Relaxed structures from a DFT study of interstitial Cr in Pb2ZrTiO6 (R3m)

They can include metastable forms and reference structures, such as a clean host or a free molecule. Learned potentials proposed many of the starting structures, and made any amorphous part.

A periodic cell (1 Cr, 36 O, 12 Pb, 6 Ti and 6 Zr atoms, atomic moments summing to 1.8 μB), relaxed in r2SCAN with forces of up to 0.21 eV/Å left:
61
Lattice="5.7339 -6.621 -4.7477 -2.867 8.2762 -4.7477 5.7339 6.621 4.7477" pbc="T T T"
O 4.266 2.403 -7.57
Ti 2.815 1.655 -6.3
Cr 1.437 4.128 -6.321
O 4.273 0.691 -5.3
O 7.145 5.732 -5.276
O 4.346 5.829 -5.27
O 5.652 -1.708 -5.176
O 2.874 3.287 -5.201
O 1.393 5.791 -5.193
Pb 3.012 -1.485 -4.904
Pb 5.653 3.463 -4.827
Zr 5.748 0.088 -3.888
Zr 2.797 4.934 -3.875
Zr 8.553 4.993 -3.87
Pb 6.2 -3.01 -3.076
O 5.604 1.808 -2.88
O 4.451 4.217 -2.873
O 2.971 6.718 -2.874
O 8.642 6.71 -2.863
O 1.541 9.016 -2.88
O 4.208 -0.824 -2.825
O 7.277 -0.76 -2.798
O 7.113 4.052 -2.807
O 4.247 9.037 -2.85
O 7.219 9.143 -2.75
O 1.433 4.102 -2.654
Pb 2.931 1.629 -2.472
Pb 8.642 1.642 -2.46
Pb -0.141 6.592 -2.474
Pb 5.545 6.582 -2.506
Ti 0.018 3.311 -1.558
Ti 2.775 8.248 -1.572
Ti 2.866 -1.686 -1.546
Ti 8.631 -1.64 -1.481
Ti 5.739 3.313 -1.511
O 2.746 0.048 -0.565
O 4.219 2.518 -0.607
O 9.955 2.49 -0.577
O 1.411 7.41 -0.58
O 2.875 9.903 -0.564
O 4.239 12.45 -0.555
O 8.612 -0.017 -0.503
O 7.076 2.406 -0.545
O 5.641 4.939 -0.524
O 4.261 7.398 -0.533
O 7.197 7.38 -0.514
O 1.305 2.472 -0.374
Pb 5.858 -0.074 -0.091
Pb 0.205 0.043 -0.142
Pb 3.005 5.039 -0.131
Pb 5.276 9.65 -0.043
Zr 8.584 1.655 0.794
Zr 2.928 1.621 0.855
Zr 5.793 6.584 0.87
O 2.914 3.392 1.912
O 4.258 5.727 1.929
O 7.235 5.677 1.888
O 4.394 10.766 1.93
O 8.657 3.332 2.018
O 5.739 8.321 1.991
Pb 5.739 3.358 2.307

A periodic cell (1 Cr, 36 O, 12 Pb, 6 Ti and 6 Zr atoms, charge +1, atomic moments summing to 2.6 μB), relaxed in r2SCAN with forces of up to 0.13 eV/Å left:
61
Lattice="5.7339 -6.621 -4.7477 -2.867 8.2762 -4.7477 5.7339 6.621 4.7477" pbc="T T T"
O 4.31 2.337 -7.583
Ti 2.803 1.643 -6.286
Cr 1.443 4.13 -6.328
O 4.276 0.685 -5.303
O 7.127 5.697 -5.303
O 2.884 3.3 -5.214
O 1.403 5.789 -5.197
O 4.349 5.825 -5.244
O 5.649 -1.741 -5.15
Pb 3.035 -1.497 -4.901
Pb 5.628 3.504 -4.855
Zr 5.774 0.1 -3.915
Zr 2.795 4.938 -3.855
Zr 8.541 5.004 -3.875
Pb 6.224 -3 -3.063
O 4.429 4.187 -2.875
O 4.258 9.008 -2.864
O 7.207 -0.872 -2.817
O 4.18 -0.811 -2.848
O 5.568 1.768 -2.829
O 7.098 4.029 -2.821
O 2.973 6.702 -2.812
O 8.622 6.7 -2.842
O 1.557 9.045 -2.846
O 7.233 9.148 -2.76
O 1.398 4.066 -2.669
Pb 3.033 1.604 -2.517
Pb 5.556 6.625 -2.497
Pb -0.179 6.713 -2.522
Pb 8.676 1.704 -2.45
Ti 2.794 8.255 -1.561
Ti 2.876 -1.67 -1.545
Ti 8.633 -1.639 -1.495
Ti 0.041 3.329 -1.537
Ti 5.757 3.32 -1.528
O 2.783 0.047 -0.559
O 9.933 2.496 -0.58
O 4.196 2.568 -0.596
O 1.418 7.453 -0.565
O 8.58 -0.013 -0.542
O 7.061 2.426 -0.52
O 5.616 4.962 -0.543
O 7.201 7.394 -0.493
O 4.296 7.459 -0.511
O 2.953 9.906 -0.536
O 4.246 12.473 -0.527
O 1.264 2.442 -0.374
Pb 3.095 4.983 -0.177
Pb 5.895 -0.093 -0.105
Pb 0.216 0.059 -0.137
Pb 5.283 9.671 0.004
Zr 2.958 1.614 0.836
Zr 8.582 1.656 0.788
Zr 5.792 6.578 0.88
O 2.811 3.393 1.875
O 4.236 5.686 1.906
O 7.207 5.665 1.918
O 4.35 10.721 1.925
O 8.637 3.319 2.036
O 5.624 8.33 1.957
Pb 5.811 3.37 2.31

A periodic cell (1 Cr, 36 O, 12 Pb, 6 Ti and 6 Zr atoms, charge +1, atomic moments summing to 2.6 μB), relaxed in r2SCAN with forces of up to 0.18 eV/Å left:
61
Lattice="5.7339 -6.621 -4.7477 -2.867 8.2762 -4.7477 5.7339 6.621 4.7477" pbc="T T T"
O 4.177 2.362 -7.614
Ti 2.891 1.74 -6.268
Pb 3.366 -1.375 -5.47
O 5.709 -1.636 -5.342
O 2.784 3.312 -5.287
O 1.439 5.763 -5.305
O 4.277 5.813 -5.3
O 7.121 5.778 -5.258
O 4.226 0.823 -5.243
Pb 0.168 3.391 -4.902
Pb 5.776 3.304 -4.76
Zr 8.643 4.97 -3.958
Zr 5.812 0.011 -3.893
Zr 2.914 4.983 -3.902
O 7.237 -0.967 -2.856
O 7.078 4.041 -2.868
O 1.284 4.133 -2.899
O 4.336 4.065 -2.854
O 7.221 8.931 -2.876
O 1.504 9.106 -2.865
O 4.306 -0.92 -2.842
O 5.66 1.703 -2.825
O 2.712 6.716 -2.847
O 4.265 8.944 -2.813
O 8.49 6.61 -2.741
Pb 0.253 6.653 -2.573
Pb 5.667 -3.074 -2.493
Pb 3.11 1.605 -2.514
Pb 8.804 1.784 -2.514
Pb 5.923 6.745 -2.51
Pb 2.383 11.325 -2.417
Ti 2.827 -1.672 -1.552
Ti 5.739 3.324 -1.55
Ti 8.562 -1.595 -1.512
Ti 0.079 3.271 -1.541
Ti 2.941 8.228 -1.501
O 2.976 0.02 -0.563
O 1.406 7.471 -0.565
O 8.64 -0.026 -0.528
O 10.075 2.439 -0.522
O 1.423 2.498 -0.538
O 4.28 2.499 -0.533
O 4.222 7.396 -0.486
O 7.089 7.543 -0.543
O 2.815 9.897 -0.529
O 7.157 2.508 -0.411
O 5.767 4.962 -0.411
O 4.351 12.486 -0.422
Pb 5.645 0.047 -0.084
Pb 3.008 4.935 -0.048
Zr 2.771 1.608 0.81
Zr 8.606 1.616 0.845
Cr 7.146 4.124 0.753
Zr 5.748 6.678 0.857
O 2.934 3.361 1.901
O 7.226 5.736 1.944
O 4.203 5.781 1.916
O 5.633 8.412 1.913
O 8.555 3.358 1.957
O 4.25 10.689 2.01
Pb 5.674 6.595 4.633

A periodic cell (1 Cr, 78 O, 26 Pb, 13 Ti and 13 Zr atoms, atomic moments summing to 1.8 μB), relaxed in r2SCAN:
131
Lattice="11.4679 -3.3105 4.7477 8.6009 1.6552 -9.4954 2.867 8.2762 9.4954" pbc="T T T"
O 9.939 2.479 -7.598
Ti 8.597 1.628 -6.263
O 7.143 0.888 -5.321
O 10.025 0.861 -5.295
O 12.887 0.9 -5.306
O 15.782 0.876 -5.313
O 8.546 3.34 -5.329
Pb 11.537 3.251 -4.798
Zr 11.472 -0.01 -3.871
Zr 17.189 0.012 -3.885
Zr 8.671 4.943 -3.897
O 13.007 -0.862 -2.882
O 15.692 -0.87 -2.875
O 18.731 -0.838 -2.885
O 5.72 1.784 -2.915
O 11.505 1.753 -2.867
O 17.207 1.775 -2.882
O 7.101 4.087 -2.893
O 10.146 4.076 -2.883
O 12.841 4.079 -2.863
Pb 14.307 1.659 -2.494
Pb 8.58 1.674 -2.441
Pb 11.498 6.648 -2.443
Ti 5.714 3.316 -1.559
Ti 17.164 3.327 -1.577
Ti 14.326 -1.659 -1.526
Ti 11.461 3.336 -1.509
O 8.654 -0.001 -0.552
O 14.345 -0.005 -0.576
O 4.323 2.427 -0.575
O 7.179 2.443 -0.586
O 10.035 2.492 -0.582
O 12.881 2.501 -0.562
O 15.731 2.507 -0.611
O 11.444 4.998 -0.591
O 12.918 7.439 -0.58
O 10.089 7.518 -0.561
O 2.868 0.015 -0.544
O 18.578 2.501 -0.509
O 17.17 4.951 -0.508
Pb 11.403 0.038 -0.067
Pb 17.319 -0.004 -0.09
Pb 5.733 0.152 -0.071
Pb 8.576 5.037 -0.057
Pb 14.417 5.086 -0.084
Zr 14.279 1.642 0.76
Zr 2.86 1.63 0.884
Zr 8.585 1.708 0.856
Zr 11.47 6.634 0.863
Pb 17.703 3.643 1.622
O 12.812 0.781 1.844
O 13.015 5.763 1.839
O 15.696 5.777 1.847
O 11.456 -1.531 1.866
O 4.407 0.828 1.883
O 7.086 0.809 1.87
O 10.114 0.826 1.87
O 2.879 3.413 1.933
O 8.576 3.449 1.867
O 20.082 3.405 1.903
O 9.979 5.737 1.876
O 7.295 5.824 1.879
O 18.718 5.788 1.899
O 11.511 8.398 1.885
O 15.808 0.871 1.957
O 14.39 3.351 1.962
Pb 8.58 -1.627 2.3
Pb 14.318 -1.617 2.326
Pb 5.705 3.362 2.304
Pb 11.437 3.361 2.308
Pb 8.494 8.261 2.275
Pb 14.341 8.258 2.326
Cr 15.779 2.497 3.107
Ti 5.736 0.03 3.234
Ti 11.407 0.002 3.181
Ti 8.585 4.993 3.223
Ti 14.308 4.981 3.205
Ti 20.092 5 3.262
O 10.018 -0.795 4.174
O 12.93 -0.767 4.189
O 5.755 1.693 4.184
O 11.523 1.683 4.195
O 17.208 1.665 4.242
O 10.004 4.117 4.166
O 4.291 4.158 4.233
O 7.138 4.194 4.16
O 12.843 4.228 4.165
O 15.76 4.154 4.228
O 18.712 4.201 4.235
O 8.637 6.632 4.187
O 14.364 6.674 4.16
O 20.114 6.676 4.164
Pb 8.565 1.667 4.67
Pb 5.74 6.629 4.687
Pb 11.479 6.625 4.71
Pb 17.206 6.582 4.691
Pb 13.914 1.448 4.764
Zr 5.719 3.34 5.61
Zr 11.416 3.35 5.618
Zr 17.171 3.307 5.592
Zr 8.596 8.29 5.602
O 9.944 2.448 6.634
O 7.272 2.484 6.603
O 5.733 5.083 6.64
O 11.408 5.097 6.61
O 17.241 5.088 6.609
O 4.415 7.445 6.643
O 7.117 7.382 6.641
O 12.83 7.381 6.626
O 10.142 7.464 6.629
O 12.969 2.523 6.678
O 15.726 2.491 6.752
Pb 14.364 4.92 7.038
Pb 8.593 5.033 7.042
Pb 11.414 -0.036 7.077
Ti 14.358 1.656 7.974
Ti 5.722 6.652 7.973
Ti 11.463 6.655 7.979
O 12.858 0.874 8.921
O 12.876 5.749 8.917
O 7.156 5.774 8.933
O 10.016 5.826 8.909
O 15.758 5.779 8.896
O 18.622 5.766 8.916
O 14.291 3.324 8.986
Pb 11.715 3.385 9.318
Zr 8.61 5.079 10.346
Zr 14.361 4.995 10.368
O 12.832 4.106 11.352
O 8.609 6.762 11.406
Pb 14.298 4.978 14.211

A periodic cell (1 Cr, 78 O, 26 Pb, 13 Ti and 13 Zr atoms, charge +1, atomic moments summing to 2.6 μB), relaxed in r2SCAN:
131
Lattice="11.4679 -3.3105 4.7477 8.6009 1.6552 -9.4954 2.867 8.2762 9.4954" pbc="T T T"
O 9.98 2.419 -7.639
Ti 8.639 1.659 -6.266
O 8.638 3.32 -5.352
O 7.189 0.84 -5.334
O 10.056 0.841 -5.327
O 12.91 0.85 -5.339
O 15.774 0.808 -5.312
Pb 11.492 3.299 -4.791
Zr 8.603 4.98 -3.973
Zr 11.506 -0.016 -3.899
Zr 17.252 0.032 -3.883
O 13.008 -0.865 -2.874
O 18.763 -0.856 -2.896
O 15.713 -0.822 -2.874
O 5.739 1.719 -2.884
O 11.456 1.772 -2.905
O 17.228 1.78 -2.889
O 7.118 4.075 -2.898
O 12.818 4.103 -2.901
O 10.072 4.093 -2.845
Pb 11.788 6.729 -2.569
Pb 14.467 1.595 -2.458
Pb 8.739 1.708 -2.466
Ti 5.744 3.311 -1.592
Ti 14.383 -1.659 -1.511
Ti 11.582 3.27 -1.541
Ti 17.223 3.336 -1.517
Pb 9.151 5.278 -0.77
O 2.934 0.005 -0.598
O 8.654 -0.007 -0.579
O 14.379 0.013 -0.579
O 4.298 2.492 -0.598
O 10.106 2.463 -0.591
O 12.954 2.481 -0.59
O 15.807 2.484 -0.581
O 18.664 2.494 -0.612
O 11.494 4.974 -0.597
O 17.227 4.973 -0.575
O 10.048 7.459 -0.577
O 12.951 7.475 -0.582
O 7.221 2.499 -0.476
Pb 11.555 0.004 -0.056
Pb 17.215 -0.03 -0.066
Pb 14.428 4.987 -0.053
Pb 5.791 0.079 -0.046
Cr 7.175 4.134 0.661
Zr 2.85 1.638 0.811
Zr 8.673 1.63 0.846
Zr 14.376 1.681 0.87
Zr 11.532 6.652 0.88
O 4.446 0.861 1.849
O 11.459 -1.557 1.878
O 7.167 0.701 1.871
O 12.875 0.743 1.863
O 10.176 0.773 1.876
O 15.866 0.784 1.854
O 2.953 3.398 1.862
O 8.576 3.397 1.882
O 14.363 3.433 1.869
O 20.044 3.357 1.929
O 7.256 5.722 1.868
O 10.05 5.732 1.88
O 15.741 5.741 1.852
O 18.736 5.724 1.858
O 13.049 5.774 1.858
O 11.477 8.397 1.864
Pb 14.439 -1.582 2.265
Pb 8.738 -1.535 2.273
Pb 17.318 3.421 2.284
Pb 11.466 3.461 2.265
Pb 8.679 8.26 2.283
Pb 14.384 8.267 2.3
Pb 5.351 3.111 2.396
Ti 5.789 -0.046 3.234
Ti 11.526 0.052 3.227
Ti 8.595 4.965 3.187
Ti 14.38 4.965 3.22
Ti 20.093 5.069 3.214
O 10.07 4.131 4.147
O 8.637 6.643 4.124
O 14.372 6.649 4.149
O 10.05 -0.784 4.157
O 12.921 -0.824 4.177
O 5.73 1.64 4.189
O 11.505 1.667 4.167
O 4.277 4.153 4.205
O 12.93 4.165 4.153
O 15.804 4.179 4.179
O 18.648 4.227 4.165
O 20.135 6.661 4.169
O 17.269 1.69 4.263
O 7.223 4.188 4.255
Pb 11.48 -3.294 4.688
Pb 8.681 1.719 4.67
Pb 14.408 1.671 4.701
Pb 5.822 6.605 4.665
Pb 11.492 6.614 4.68
Pb 17.258 6.649 4.704
Zr 5.81 3.295 5.608
Zr 11.508 3.326 5.581
Zr 17.203 3.372 5.606
Zr 8.647 8.265 5.596
O 7.274 2.428 6.635
O 12.994 2.388 6.595
O 9.967 2.464 6.591
O 15.673 2.505 6.622
O 5.678 5.038 6.627
O 11.519 5.058 6.61
O 17.257 5.107 6.634
O 7.103 7.348 6.569
O 4.388 7.358 6.608
O 10.141 7.356 6.615
O 12.846 7.41 6.61
Pb 11.48 0.041 6.997
Pb 8.701 4.978 7.024
Pb 14.367 5.02 7.042
Ti 14.319 1.716 7.981
Ti 5.811 6.644 7.981
Ti 11.506 6.64 7.966
O 12.901 0.845 8.888
O 14.313 3.324 8.924
O 7.211 5.781 8.895
O 10.088 5.769 8.915
O 12.934 5.782 8.905
O 15.789 5.809 8.919
O 18.668 5.804 8.924
Pb 11.527 3.387 9.417
Zr 8.643 5.003 10.345
Zr 14.38 4.996 10.361
O 12.82 4.099 11.335
O 8.557 6.739 11.361

A periodic cell (1 Cr, 36 O, 12 Pb, 6 Ti and 6 Zr atoms, charge +1, atomic moments summing to 2.6 μB), relaxed in r2SCAN with forces of up to 0.22 eV/Å left:
61
Lattice="5.7339 -6.621 -4.7477 -2.867 8.2762 -4.7477 5.7339 6.621 4.7477" pbc="T T T"
O 4.156 2.535 -7.617
Ti 2.8 1.682 -6.341
O 4.202 5.819 -5.357
O 5.823 -1.633 -5.292
O 4.348 0.854 -5.317
O 2.901 3.313 -5.304
O 1.359 5.822 -5.169
O 7.032 5.78 -5.18
Pb 5.673 3.187 -4.858
Pb 2.727 -1.23 -4.684
Zr 8.563 5.007 -3.996
Zr 5.621 -0.036 -3.899
Zr 2.857 4.934 -3.905
Pb 8.424 1.087 -3.061
O 7.201 -0.856 -2.873
O 5.815 1.747 -2.871
O 4.497 4.138 -2.895
O 8.714 6.743 -2.877
O 4.107 9.171 -2.886
O 4.172 -0.855 -2.773
O 1.442 4.075 -2.807
O 3.05 6.701 -2.842
O 1.404 8.908 -2.75
O 7.227 4.084 -2.727
O 7.148 9.004 -2.724
Pb 5.911 -3.42 -2.545
Pb 2.636 1.643 -2.461
Pb 5.617 6.502 -2.504
Pb -0.103 6.605 -2.497
Ti -0.027 3.314 -1.57
Cr 8.696 3.331 -1.616
Ti 2.848 8.299 -1.588
Ti 2.905 -1.717 -1.468
Ti 8.613 -1.723 -1.486
Ti 5.696 3.277 -1.517
O 5.732 4.982 -0.553
O 2.887 9.949 -0.575
O 4.229 12.468 -0.564
O 8.411 -0.06 -0.484
O 2.692 -0.009 -0.513
O 1.525 2.521 -0.515
O 4.368 2.47 -0.495
O 7.209 2.571 -0.53
O 7.255 7.421 -0.45
O 4.362 7.57 -0.53
O 10.056 2.463 -0.437
O 1.535 7.448 -0.441
Pb 5.923 -0.132 -0.169
Pb 2.608 4.748 -0.23
Pb 0.177 -0.013 -0.146
Pb 5.724 9.803 -0.131
Zr 8.642 1.619 0.832
Zr 5.621 6.569 0.85
Zr 2.939 1.612 0.869
O 2.747 3.391 1.908
O 7.181 5.782 1.923
O 5.821 8.359 1.892
O 4.332 10.741 1.917
O 8.464 3.364 1.993
O 4.166 5.781 1.988
Pb 6.004 3.216 2.153

A periodic cell (1 Cr, 36 O, 12 Pb, 6 Ti and 6 Zr atoms, charge +1, net moment 3 μB), relaxed in HSE06 with forces of up to 0.12 eV/Å left:
61
Lattice="5.7339 -6.621 -4.7477 -2.867 8.2762 -4.7477 5.7339 6.621 4.7477" pbc="T T T"
O 4.17 2.365 -7.629
Ti 2.886 1.766 -6.257
Pb 3.376 -1.344 -5.471
O 5.684 -1.651 -5.353
O 4.235 0.817 -5.286
O 2.795 3.31 -5.297
O 1.395 5.76 -5.338
O 4.264 5.819 -5.327
O 7.112 5.775 -5.286
Pb 0.146 3.377 -4.847
Pb 5.753 3.313 -4.741
Zr 8.629 4.959 -3.957
Zr 5.823 -0.006 -3.886
Zr 2.899 4.997 -3.903
O 7.248 -0.973 -2.862
O 4.312 -0.91 -2.855
O 5.659 1.703 -2.89
O 1.277 4.148 -2.908
O 4.311 4.07 -2.892
O 7.068 4.061 -2.887
O 2.724 6.727 -2.858
O 7.233 8.945 -2.865
O 1.482 9.101 -2.885
O 8.479 6.604 -2.764
O 4.242 8.953 -2.833
Pb 5.662 -3.033 -2.499
Pb 3.132 1.599 -2.508
Pb 0.287 6.686 -2.541
Pb 8.771 1.819 -2.437
Pb 5.957 6.679 -2.44
Pb 2.376 11.323 -2.387
Ti 5.716 3.304 -1.579
Ti 2.828 -1.661 -1.489
Ti 8.556 -1.581 -1.488
Ti 0.091 3.257 -1.53
Ti 2.959 8.22 -1.478
O 2.881 -0.016 -0.581
O 4.266 2.436 -0.558
O 1.417 2.497 -0.555
O 1.43 7.443 -0.582
O 2.811 9.889 -0.55
O 8.605 -0.039 -0.518
O 10.102 2.405 -0.534
O 4.241 7.417 -0.495
O 7.112 7.539 -0.539
O 7.208 2.479 -0.411
O 5.756 4.998 -0.399
O 4.357 12.458 -0.439
Pb 5.732 0.118 -0.021
Pb 3.046 4.954 -0.013
Cr 7.142 4.111 0.719
Zr 2.772 1.623 0.811
Zr 8.624 1.62 0.887
Zr 5.756 6.679 0.9
O 2.941 3.36 1.874
O 8.536 3.364 1.929
O 7.223 5.696 1.919
O 4.194 5.802 1.915
O 5.67 8.428 1.898
O 4.229 10.671 2
Pb 5.696 6.599 4.688

A periodic cell (1 Cr, 36 O, 12 Pb, 6 Ti and 6 Zr atoms, net moment 2 μB), relaxed in HSE06 with forces of up to 0.11 eV/Å left:
61
Lattice="5.7339 -6.621 -4.7477 -2.867 8.2762 -4.7477 5.7339 6.621 4.7477" pbc="T T T"
O 4.336 2.306 -7.585
Cr 1.487 4.102 -6.386
Ti 2.819 1.628 -6.289
O 7.179 5.745 -5.356
O 1.391 5.746 -5.273
O 4.325 0.709 -5.248
O 2.919 3.367 -5.227
O 4.421 5.851 -5.159
O 5.672 -1.715 -5.063
Pb 3.138 -1.526 -4.822
Pb 5.521 3.485 -4.845
Pb 2.946 8.191 -4.783
Zr 5.767 0.101 -3.859
Zr 8.509 4.998 -3.881
Zr 2.768 4.96 -3.849
Pb 6.212 -2.981 -3.184
O 4.304 4.064 -2.857
O 7.001 4.117 -2.851
O 8.632 6.669 -2.866
O 4.265 8.958 -2.903
O 7.225 9.15 -2.855
O 7.222 -0.885 -2.776
O 4.194 -0.83 -2.833
O 5.603 1.788 -2.805
O 2.864 6.709 -2.836
O 1.558 9.03 -2.843
O 1.415 4.011 -2.731
Pb 8.772 1.593 -2.467
Pb 3.034 1.822 -2.479
Pb -0.227 6.737 -2.471
Pb 5.645 6.709 -2.444
Ti -0.002 3.305 -1.599
Ti 8.599 -1.654 -1.461
Ti 2.85 -1.594 -1.483
Ti 5.791 3.327 -1.534
Ti 2.761 8.249 -1.537
O 8.637 0.001 -0.582
O 9.945 2.446 -0.588
O 4.232 2.536 -0.566
O 5.577 4.956 -0.572
O 4.264 7.419 -0.557
O 2.943 9.897 -0.577
O 4.288 12.424 -0.56
O 2.89 -0.05 -0.502
O 7.075 2.484 -0.526
O 7.139 7.369 -0.543
O 1.443 7.463 -0.52
O 1.342 2.38 -0.326
Pb 3.124 5.059 -0.165
Pb 0.11 0.177 -0.053
Pb 5.272 9.705 0.01
Zr 8.533 1.674 0.766
Zr 2.952 1.654 0.855
Zr 5.834 6.549 0.869
O 4.225 5.697 1.843
O 2.823 3.371 1.939
O 7.232 5.633 1.932
O 5.571 8.272 1.881
O 4.293 10.694 1.857
O 8.677 3.306 1.991
Pb 5.791 3.407 2.347

A periodic cell (1 Cr, 36 O, 12 Pb, 6 Ti and 6 Zr atoms, charge +1, net moment 3 μB), relaxed in DD-RSH-CAM with forces of up to 0.16 eV/Å left:
61
Lattice="5.7339 -6.621 -4.7477 -2.867 8.2762 -4.7477 5.7339 6.621 4.7477" pbc="T T T"
O 4.159 2.37 -7.632
Ti 2.882 1.767 -6.257
Pb 3.396 -1.331 -5.475
O 5.678 -1.652 -5.364
O 4.231 0.807 -5.308
O 2.787 3.31 -5.303
O 1.392 5.769 -5.344
O 4.261 5.827 -5.336
O 7.106 5.767 -5.304
Pb 0.153 3.39 -4.83
Pb 5.746 3.314 -4.722
Zr 8.631 4.955 -3.96
Zr 5.834 -0.012 -3.882
Zr 2.9 4.999 -3.905
O 7.254 -0.974 -2.862
O 4.318 -0.905 -2.862
O 5.653 1.699 -2.913
O 4.312 4.076 -2.912
O 7.068 4.059 -2.904
O 1.278 4.152 -2.909
O 2.725 6.733 -2.864
O 7.233 8.942 -2.862
O 1.477 9.104 -2.893
O 8.48 6.603 -2.78
O 4.238 8.952 -2.834
Pb 5.649 -3.027 -2.478
Pb 3.131 1.578 -2.487
Pb 0.303 6.69 -2.527
Pb 8.774 1.829 -2.406
Pb 5.962 6.675 -2.409
Pb 2.363 11.313 -2.381
Ti 5.71 3.299 -1.586
Ti 2.817 -1.665 -1.492
Ti 8.556 -1.58 -1.485
Ti 0.089 3.255 -1.53
Ti 2.963 8.22 -1.473
O 2.879 -0.021 -0.583
O 4.254 2.424 -0.571
O 1.412 2.494 -0.563
O 1.44 7.433 -0.591
O 2.803 9.886 -0.565
O 8.612 -0.041 -0.518
O 10.103 2.409 -0.544
O 4.25 7.421 -0.502
O 7.119 7.537 -0.545
O 7.218 2.489 -0.4
O 5.765 5 -0.389
O 4.358 12.456 -0.447
Pb 11.429 -0.035 -0.033
Pb 5.724 0.119 0.001
Pb 3.06 4.953 0.008
Cr 7.152 4.119 0.733
Zr 2.758 1.622 0.807
Zr 8.621 1.611 0.896
Zr 5.753 6.687 0.908
O 2.948 3.359 1.864
O 8.543 3.359 1.932
O 7.219 5.704 1.925
O 4.191 5.804 1.91
O 5.671 8.437 1.897
O 4.23 10.678 1.993

A periodic cell (1 Cr, 36 O, 12 Pb, 6 Ti and 6 Zr atoms, net moment 2 μB), relaxed in DD-RSH-CAM with forces of up to 0.10 eV/Å left:
61
Lattice="5.7339 -6.621 -4.7477 -2.867 8.2762 -4.7477 5.7339 6.621 4.7477" pbc="T T T"
O 4.305 2.367 -7.611
Cr 1.459 4.137 -6.356
Ti 2.83 1.622 -6.294
O 7.156 5.74 -5.36
O 4.353 0.673 -5.299
O 5.643 -1.767 -5.17
O 2.881 3.364 -5.205
O 1.484 5.753 -5.196
O 4.419 5.851 -5.249
Pb 3.025 -1.493 -4.806
Pb 5.514 3.533 -4.803
Pb 2.988 8.044 -4.785
Zr 5.772 0.131 -3.893
Zr 8.511 4.995 -3.886
Zr 2.732 4.899 -3.792
Pb 6.273 -2.974 -3.043
O 7.203 -0.91 -2.857
O 4.192 -0.787 -2.879
O 4.367 4.114 -2.868
O 7.02 4.104 -2.86
O 8.648 6.683 -2.902
O 4.236 8.982 -2.93
O 5.615 1.774 -2.82
O 2.924 6.703 -2.833
O 1.547 9.014 -2.813
O 7.193 9.168 -2.819
O 1.31 4.067 -2.687
Pb 3.038 1.598 -2.403
Pb 8.674 1.723 -2.416
Pb -0.185 6.66 -2.445
Pb 5.647 6.667 -2.401
Ti 2.864 -1.656 -1.548
Ti 8.652 -1.639 -1.489
Ti 0.019 3.31 -1.479
Ti 5.753 3.332 -1.527
Ti 2.789 8.248 -1.535
O 8.591 0.005 -0.62
O 7.114 2.505 -0.586
O 9.955 2.463 -0.619
O 4.236 2.563 -0.578
O 5.587 4.968 -0.579
O 1.463 7.421 -0.56
O 4.301 7.468 -0.562
O 2.968 9.88 -0.555
O 2.806 0.123 -0.533
O 7.163 7.324 -0.544
O 4.229 12.418 -0.549
O 1.271 2.473 -0.4
Pb 3.133 5.008 -0.119
Pb 0.218 0.074 -0.031
Pb 5.277 9.722 0.082
Zr 8.547 1.635 0.769
Zr 2.999 1.6 0.874
Zr 5.791 6.602 0.883
O 4.215 5.697 1.839
O 2.798 3.405 1.857
O 7.181 5.672 1.875
O 5.615 8.338 1.917
O 4.293 10.694 1.901
O 8.647 3.276 1.964
Pb 5.88 3.403 2.349

A periodic cell (36 O, 12 Pb, 6 Ti and 6 Zr atoms), relaxed in HSE06 with forces of up to 0.11 eV/Å left:
60
Lattice="5.7339 -6.621 -4.7477 -2.867 8.2762 -4.7477 5.7339 6.621 4.7477" pbc="T T T"
O 4.281 2.392 -7.622
Ti 2.828 1.677 -6.226
O 5.671 -1.671 -5.306
O 4.288 0.827 -5.318
O 2.902 3.295 -5.321
O 1.452 5.797 -5.332
O 4.337 5.773 -5.307
O 7.181 5.8 -5.327
Pb 2.973 -1.659 -4.753
Pb 5.635 3.352 -4.759
Zr 5.788 0.013 -3.869
Zr 2.804 4.975 -3.864
Zr 8.548 4.97 -3.86
O 4.226 -0.878 -2.888
O 7.226 -0.919 -2.854
O 5.634 1.745 -2.863
O 4.324 4.07 -2.9
O 7.046 4.079 -2.853
O 2.93 6.708 -2.873
O 8.665 6.709 -2.875
O 1.549 9.044 -2.881
O 4.273 9.022 -2.872
O 7.287 9.039 -2.877
O 1.324 4.054 -2.85
Pb 8.82 1.664 -2.453
Pb 5.765 -3.217 -2.42
Pb 3.057 1.725 -2.45
Pb -0.167 6.708 -2.443
Pb 5.581 6.673 -2.436
Ti 2.877 -1.627 -1.484
Ti 8.614 -1.644 -1.483
Ti 0.059 3.332 -1.473
Ti 5.805 3.323 -1.481
Ti 2.831 8.29 -1.477
O 2.884 -0.018 -0.569
O 8.615 -0.016 -0.572
O 4.278 2.49 -0.587
O 10.02 2.486 -0.581
O 5.658 4.959 -0.563
O 1.437 7.46 -0.557
O 4.284 7.452 -0.57
O 7.172 7.457 -0.562
O 2.907 9.922 -0.573
O 4.332 12.398 -0.564
O 1.388 2.479 -0.533
O 7.118 2.49 -0.521
Pb 0.05 0.035 0.005
Pb 5.782 0.028 0.006
Pb 2.968 4.968 -0.004
Pb 5.638 9.959 -0.008
Zr 2.906 1.674 0.879
Zr 8.637 1.66 0.877
Zr 5.791 6.624 0.874
O 2.901 3.405 1.87
O 8.627 3.396 1.867
O 7.236 5.7 1.895
O 4.217 5.767 1.863
O 5.622 8.36 1.875
O 4.341 10.703 1.855
Pb 5.798 3.361 2.333
